| Compound | Space group | System | Functional | Remark | Result | experimental value |
|---|---|---|---|---|---|---|
| B4CdH16Mg | No. 35 | - | PET-OMat-S (machine-learned potential) | - | E_form -0.12 eV atom⁻¹ | - |
| CdCu5 | No. 191 | - | PET-OMAD-S (machine-learned potential) | - | second-order elastic constant C44 40.43 GPa; Poisson's ratio (Voigt–Reuss–Hill average) 0.327; longitudinal acoustic velocity (polycrystalline average) 4.567 km s⁻¹; speed of sound (shear waves, polycrystal) 2.316 km s⁻¹; Debye temperature ΘD from the average sound velocity 324.3 K | - |
| PbSe5Zn4 | No. 139 | at a pressure of 4 GPa | DFT-PBEsol | - | computed energy band gap 0.00 eV | - |
| PtSe | P63/mmc | - | PET-MAD-S 1.6 (machine-learned potential) | - | ΔE relative to P42/m 333.4 meV/atom | - |
| ordered WSe0.25S1.75 | No. 8 | (100) in-plane biaxial strain of -3%, no out-of-plane cell relaxation | optB88-vdW | - | hole effective mass (harmonic mean over directions) 0.809 mₑ | - |
| rhombohedral BiFeO3 | - | +1% equibiaxial strain in (0001) | DFT-PBE | - | highest spin moment of any atom 3.711 μ_B; E_strained − E_unstrained 2.066 meV/atom; average in-plane stress (tensile positive) 2.756 GPa | unstrained BiFeO3 (perovskite, R3c): ordered moment = 3.7 μB (for Fe, neutron diffraction) |
| Hf2N7Nb4Ti | No. 44 | +3.38% shear deformation between [100] and [001] | WC | - | density of states N(E) averaged over approximately EF ± 0.4 eV 0.412 states/eV per atom | - |
| BaClF | No. 129 | - | AM05 | - | V/N 23.4 Å³ per atom | volume = 23.56 Å³/atom (diffraction) |
| AlBiO6Sc2 | No. 146 | - | PET-OMat-S (machine-learned potential) | - | bulk modulus B0 159 GPa | - |
| Ag6MnO4 | No. 186 | - | DFT-HSE06 | - | highest spin moment of any atom 1.859 μ_B | - |
| CoNiPt4Ru2 | No. 166 | - | DFT-PBE | - | net magnetic moment μ 0.49 Bohr magnetons per atom | - |
| AlBiFe2O6 | No. 146 | +1.5% uniaxial strain parallel to [0001] | DFT-PBE | - | net magnetic moment μ 0.00 Bohr magnetons per atom | - |
| HgSSeZn | No. 156 | +1% equibiaxial strain in (11-20) | DFT-PBEsol | - | lattice strain Δd/d0 of the (11-20) planes -1.067 % | - |
| Pb2SnTiO6 | Pmm2 | - | DFT-PBE | doubtful | computed direct band gap 1.865 eV | - |
| Mg10ZnAs | Amm2 | - | r2SCAN+rVV10 | - | density of states N(E) averaged over approximately EF ± 0.4 eV 0.353 states/eV per atom | - |
| AsInNSc | No. 156 | - | DFT-PBE | - | V/N 20.9 Å³ per atom | - |